Calculated properties

rhombohedral Mo6BiSe8 [#148], substitutional Ti on the Mo site (TiMo), site fraction 1/12 by MS-PBEl (remark: doubtful: the cells may differ in a second way, such as a distortion that only some of them made, so their differences needn't come from the stated change) -> density of states within about 0.4 eV of the Fermi energy 0.333 states/eV per atom
orthorhombic AuAg4Al [#65], (010) surface plane, film thickness 12.5 Å by WC -> E_surf 1.3 J m-2
tetragonal TiAl [#141], neutral Ti vacancy (VTi), 36-atom simulation cell by DFT-PBEsol -> density of states within about 0.4 eV of the Fermi energy 0.836 states/eV per atom
orthorhombic InGaPSb [#25], (100) surface plane, film thickness 18.9 Å by sX-LDA -> E_vac − E_CBM 4.3 eV
monoclinic BeZnS2 [#8], (010) surface plane, film thickness 7.2 Å by DFT-HSE06 -> E_vac − E_CBM 2.8 eV
orthorhombic CdSiN2 [#33], (010) surface plane, film thickness 6.7 Å by DFT-PBEsol -> E_surf 1.9 J m-2
MnNi3 [R-3m], (0001) surface, 4.0 Å film by DFT-PBEsol -> E_surf 2.3 J m-2
tetragonal FeCo2Pt [#123], substitutional Zn on the Fe site (ZnFe), with 12.5% zinc by DFT-PBEsol -> density of states within about 0.4 eV of the Fermi energy 1.088 states/eV per atom, spin polarisation in the vicinity of the Fermi level -41.79 %, total magnetic moment per cell 47.48 μ_B, largest local magnetic moment (spin contribution) 2.771 μ_B
rhombohedral NdAlH6 [#166], (11-20) surface plane, film thickness 6.3 Å by HISS -> theoretical band gap Eg 3.7 eV
tetragonal ZrVGe [#139] by DFT-r2SCAN -> unit-cell parameter a 3.735 Å, cell parameter along the c axis 14.52 Å, density 7.043 g/cm³, nearest-neighbor distance averaged over all atoms 2.659 Å, minimum nearest-neighbour distance 2.619 Å; vs experimental value: a = 3.75 Å
SrAg2Al3 [P6/mmm], neutral Xe interstitial, 36-atom cell by DFT-HSE06 -> density of states within about 0.4 eV of the Fermi energy 0.252 states/eV per atom
tetragonal La4AgAl [#123], (101) surface plane, film thickness 10.9 Å by r2SCAN-L -> work function Φ 2.6 eV
hexagonal YCo3Cu2 [#191], neutral Cu vacancy (VCu), 36-atom simulation cell by DFT-PBEsol -> density of states within about 0.4 eV of the Fermi energy 0.935 states/eV per atom, spin polarisation in the vicinity of the Fermi level -51.39 %, total magnetic moment per cell 21.74 μ_B, largest local magnetic moment (spin contribution) 1.385 μ_B
cubic EuPtGe [#198], (001) surface plane, film thickness 6.5 Å by DFT-HSE06 (remark: doubtful: the cells may differ in a second way, such as a distortion that only some of them made, so their differences needn't come from the stated change) -> work function Φ 3.8 eV
trigonal YScAu2Ga2 [#164], (11-20) surface plane, film thickness 6.6 Å by DFT-HSE06 -> density of states within about 0.2 eV of the Fermi energy 0.566 states/eV per atom
α-UO3 [#164], (10-10) surface plane, film thickness 19.5 Å by r2SCAN+D3(BJ) (remark: doubtful) -> theoretical band gap Eg 2.0 eV; vs experimental value: UO3 (P-3m1): band gap = 2.26 eV (film, UV-vis spectroscopy)
tetragonal SrPdSn3 [#107], substitutional Ca on the Sr site (CaSr), site fraction 1/5 by DFT-PBEsol -> energy of substitution 0.5 eV
hexagonal La4Zn3Si5 [#187] by DFT-r2SCAN -> density of states within about 0.4 eV of the Fermi energy 0.435 states/eV per atom
MgSc2Au [P4/mmm], Ag substituting for Mg, 12.5% Ag by DFT-r2SCAN -> unit-cell parameter a 4.788 Å, cell parameter along the c axis 3.539 Å, average bond length at the dopant site (14 nearest neighbors) 3.180 Å, relative variation of the volume per atom -0.336 %
tetragonal Cu4Zn4Al [#139] by PET-MAD-S 1.6 (machine-learned potential) -> lowest zone-center optical phonon frequency (negative if imaginary) 110.9 cm⁻¹
monoclinic LaPtSn2 [#11] by DFT-PBEsol -> density of states within about 0.4 eV of the Fermi energy 0.378 states/eV per atom
triclinic K2MnHgCl6 [#2], (110) surface plane, film thickness 14.4 Å by PET-OMat-S (machine-learned potential) (remark: not the ground state) -> E_surf -0.1 J m-2
hexagonal YPd2Sn [#194], (10-10) surface plane, film thickness 7.8 Å by DFT-PBEsol -> E_surf 1.6 J m-2
trigonal Sr3NbFe2O9 [#164], neutral antisite Nb on the Sr sublattice (NbSr) (site 2 of 2), 45-site supercell, all Δμ = 0 relative to the elemental phases by DFT-r2SCAN (remark: doubtful) -> E_f 1.2 eV
CoIn8 [P31m], Pb substituting for In (next to 9 In), 1 in 24 by DFT-PBEsol -> energy of substitution 0.1 eV
monoclinic Hf3ZrSeTe7 [#8], 2D sheet, 1 ML by HSE06+D3(BJ) (remark: doubtful) -> E_vac − E_CBM 4.7 eV
Mg5In2Sn2 [C2/m] by r2SCAN+SOC (remark: doubtful: it includes the strain energy of another functional's geometry) -> formation energy -0.1 eV per atom
KVCl6 [F-43m], (110) surface, 13.6 Å film by PET-OMat-S (machine-learned potential) -> E_surf 0.0 J m-2
hexagonal Zr2BTe [#194], neutral Te vacancy (VTe), 32-atom simulation cell by rev-vdW-DF2 -> density of states within about 0.4 eV of the Fermi energy 0.529 states/eV per atom
tetragonal NaBeP [#129], (100) surface plane, film thickness 7.5 Å by r2SCAN+D4 -> E_vac − E_CBM 2.1 eV
orthorhombic Ba2SrS3 [#71] by DFT-r2SCAN -> formation energy -2.4 eV per atom
tetragonal Y4Ga2O [#139], (100) surface plane, film thickness 4.5 Å by DFT-HSE06 -> theoretical band gap Eg 0.2 eV